CuAl₂AsSe₂ (F222); PBEsol (remark: doubtful: it relaxed to a cell whose proportions differ from the given one's by over 8%); bulk elastic modulus: 73 GPa
Ru₂TaNbC₃ (P1̄); PET-OMat-S (machine-learned potential); bulk elastic modulus: 186 GPa
Fr₂ScAgCl₆ (Fm3̄m); PBEsol; bulk elastic modulus: 32 GPa
fcc Pt; r2SCAN; bulk elastic modulus: 274 GPa; vs observed: bulk modulus = 273 GPa (300 K, Vinet fit, IXS)
InSe (C2/m); rev-vdW-DF2; bulk elastic modulus: 26 GPa; vs observed: bulk modulus = 44 GPa (equation-of-state fit)
W2Mo4RuIr (Pmmm); r2SCAN; bulk elastic modulus: 305 GPa
Sc5ZrN6 (C2/m); PBEsol; bulk elastic modulus: 223 GPa
Ca₂AgGa₅ (Cmcm); PET-MAD-S 1.6 (machine-learned potential); bulk elastic modulus: 54 GPa
TaPtAl (F4̄3m); PBEsol; bulk elastic modulus: 189 GPa
AgCuAl3 (I4mm); EAM (force field); bulk elastic modulus: 102 GPa
In₅NP₃As (R3m); PBEsol; bulk elastic modulus: 69 GPa
CuCd₂AlS₄ (I4̄); PBEsol; bulk elastic modulus: 74 GPa
ordered Sc₀.₈Ga₀.₂N (Immm); MACE-MPA-0+D3(BJ) (machine-learned potential); bulk elastic modulus: 214 GPa
Sc₄Mn₄Pb₃Si (I4mm); r2SCAN; bulk elastic modulus: 78 GPa
Nb₂W₂O₁₁ (R3̄m); rVV10; bulk elastic modulus: 53 GPa
RbNaCuP (P2₁/m); r2SCAN; bulk elastic modulus: 19 GPa
Zr2VN2 (C2/m); MACE-MPA-0 (machine-learned potential); bulk elastic modulus: 208 GPa
Ba₂CaRuO₆ (I4/m); PBEsol (remark: not the ground state); bulk elastic modulus: 122 GPa
Mn₄Co₈Zn₃In (Pm3̄m); MACE-MPA-0 (machine-learned potential); bulk elastic modulus: 153 GPa
MgTaOs₂ (P4/mmm); HSE06; bulk elastic modulus: 216 GPa
ScIrO4 (P21/c); PBEsol; bulk elastic modulus: 189 GPa
TaNi2P2 (P-3m1); PET-OMat-S (machine-learned potential); bulk elastic modulus: 184 GPa
Y₆PdBi₂ (P6̄2m); PET-MAD-S 1.6 (machine-learned potential); bulk elastic modulus: 59 GPa
Y₂ZnSi (C2/m); PET-OMat-S (machine-learned potential); bulk elastic modulus: 70 GPa